Within PBEsol, zincblende aluminum monophosphide (under biaxial strain of +1% in the (001) plane) (remark: without LO-TO splitting) is found to have a highest optical phonon frequency at Γ of 430 1/cm. Experiment gives unstrained AlP (zincblende, F-43m) a zone-centre TO phonon of 54.5 meV, or 440 cm⁻¹. KCuTe (space group P4/nmm) was studied in PBEsol (remark: without LO-TO splitting), where its highest optical phonon frequency at Γ equals 150 1/cm. NbCo2Cu (space group P4/mmm) was studied in PBEsol (remark: without LO-TO splitting), where its highest optical phonon frequency at Γ equals 247 1/cm. ScAlN2 (space group P-4m2) was studied in PBEsol (remark: without LO-TO splitting), where its highest optical phonon frequency at Γ equals 655 1/cm. TiTaW2 (space group P4mm) was studied in AM05 (remark: without LO-TO splitting), where its highest optical phonon frequency at Γ equals 284 1/cm. Within GFN1-xTB (tight binding), α-titanium (space group P63/mmc) (under biaxial strain of -2.4% in the (0001) plane) (remark: without LO-TO splitting) is found to have a highest optical phonon frequency at Γ of 304 1/cm. rocksalt burnt lime (space group Fm-3m) (under biaxial strain of +2.4% in the (001) plane) was studied in PBEsol (remark: without LO-TO splitting), where its highest optical phonon frequency at Γ equals 311 1/cm. As measured, unstrained CaO (Fm-3m) has a highest zone-centre phonon of 311 cm⁻¹. TiNbAl2 (space group I-4m2) was studied in r2SCAN (remark: without LO-TO splitting), where its highest optical phonon frequency at Γ equals 359 1/cm. Within PBEsol, wurtzite zinc monoxide (space group P63mc) (at a pressure of 4 GPa) (remark: without LO-TO splitting) is found to have a highest optical phonon frequency at Γ of 554 1/cm. In the lab, ZnO (P63mc) shows a highest zone-centre phonon of 552 cm⁻¹ (the silent B1 mode, at 10 K, by inelastic neutron scattering, on a single crystal). beta-elemental tin (at a pressure of 4.5 GPa) was studied in PBEsol (remark: without LO-TO splitting), where its highest optical phonon frequency at Γ equals 153 1/cm. In experiments on Sn (β-Sn, I41/amd) at ambient pressure, the highest zone-centre phonon is 132.5 cm⁻¹ (Γ5 mode, neutron scattering). Within PBEsol, TiAl2Ru3 (space group P4/mmm) (remark: without LO-TO splitting) is found to have a highest optical phonon frequency at Γ of 345 1/cm. ZrSnS4 (space group I-4) was studied in PET-OMAD-S (machine-learned potential) (remark: without LO-TO splitting), where its highest optical phonon frequency at Γ equals 367 1/cm. Within PBEsol, rocksalt lead monotelluride (remark: without LO-TO splitting) is found to have a highest optical phonon frequency at Γ of 44 1/cm. In the lab, PbTe (Fm-3m) shows a highest zone-centre phonon of 25.81 cm⁻¹ (rocksalt, single crystal, 100 K, inelastic neutron scattering). antifluorite dipotassium monoxide was studied in PBEsol (remark: without LO-TO splitting), where its highest optical phonon frequency at Γ equals 206 1/cm. Within PBEsol, PdTi (space group P4/mmm) (remark: without LO-TO splitting) is found to have a highest optical phonon frequency at Γ of 232 1/cm. Within PBEsol, alpha-scandium (uniaxially strained by -4.5% along [0001]) (remark: without LO-TO splitting) is found to have a highest optical phonon frequency at Γ of 271 1/cm. Experimentally, unstrained Sc (P63/mmc) has a highest zone-centre phonon of 230.5 cm⁻¹ (inelastic neutron scattering). Within PET-OMAD-S (machine-learned potential), alpha-caesium chloride (space group Pm-3m) (at a pressure of 4.5 GPa) (remark: without LO-TO splitting) is found to have a highest optical phonon frequency at Γ of 142 1/cm. In the lab, CsCl (Pm-3m) shows a highest zone-centre phonon of 101 cm⁻¹ (film, far-infrared transmission). Within MEAM (force field), rocksalt columbium carbide (space group Fm-3m) (at a pressure of 2 GPa) (remark: without LO-TO splitting) is found to have a highest optical phonon frequency at Γ of 532 1/cm. In experiments on NbC (Fm-3m) at ambient pressure, the zone-centre TO phonon is 17 THz (zone-centre optical mode, TO and LO not distinguished). Within PBEsol, α-Zr (space group P63/mmc) (at 4 GPa) (remark: without LO-TO splitting) is found to have a highest optical phonon frequency at Γ of 180 1/cm. Within PBEsol, TiRu2 (space group Cmmm) (remark: without LO-TO splitting) is found to have a highest optical phonon frequency at Γ of 249 1/cm. NaCl-type magnesium selenide was studied in PBEsol (remark: without LO-TO splitting), where its highest optical phonon frequency at Γ equals 191 1/cm. TiNb2Ru3 (space group P4/mmm) was studied in PET-OMAD-S (machine-learned potential) (remark: without LO-TO splitting), where its highest optical phonon frequency at Γ equals 290 1/cm. Within LDA, delafossite ScCuO2 (space group R-3m) (remark: without LO-TO splitting) is found to have a highest optical phonon frequency at Γ of 719 1/cm. Within PET-MAD-S 1.6 (machine-learned potential), CaPb2P2 (space group P-3m1) (remark: without LO-TO splitting) is found to have a highest optical phonon frequency at Γ of 281 1/cm. fluorite cadmium difluoride was studied in PET-OMat-S (machine-learned potential) (remark: without LO-TO splitting), where its highest optical phonon frequency at Γ equals 285 1/cm. Measurements on it find a highest zone-centre phonon of 315 cm⁻¹ (300 K, Raman scattering). Ti3Ru2Al (space group P4/mmm) was studied in PBEsol (remark: without LO-TO splitting), where its highest optical phonon frequency at Γ equals 353 1/cm. diamond (carbon) was studied in PET-OMAD-S (machine-learned potential) (remark: without LO-TO splitting), where its highest optical phonon frequency at Γ equals 1272 1/cm. Experimentally, C (Fd-3m) has a highest zone-centre phonon of 1332 cm⁻¹ (diamond, single crystal, T2g, Raman). Within MEAM (force field), fluorite-type platinum dialuminide (space group Fm-3m) ((110)-plane biaxial strain: +4.5%, cell clamped out of plane) (remark: without LO-TO splitting) is found to have a highest optical phonon frequency at Γ of 357 1/cm. B1 potassium fluoride (at a pressure of 10 GPa) was studied in PBEsol (remark: without LO-TO splitting), where its highest optical phonon frequency at Γ equals 277 1/cm. In the lab, KF (Fm-3m) at ambient pressure shows a highest zone-centre phonon of 185.8 cm⁻¹. hcp Ag (space group P63/mmc) was studied in vdW-DF-C09 (remark: without LO-TO splitting), where its highest optical phonon frequency at Γ equals 197 1/cm. Within PET-MAD-S 1.6 (machine-learned potential), alpha-Ta2C (space group P-3m1) (-3.6% biaxial strain in the (0001) plane) (remark: without LO-TO splitting) is found to have a highest optical phonon frequency at Γ of 647 1/cm. Within PET-OMAD-S (machine-learned potential), B2 IrAl (space group Pm-3m) (at a pressure of 10 GPa) (remark: without LO-TO splitting) is found to have a highest optical phonon frequency at Γ of 315 1/cm.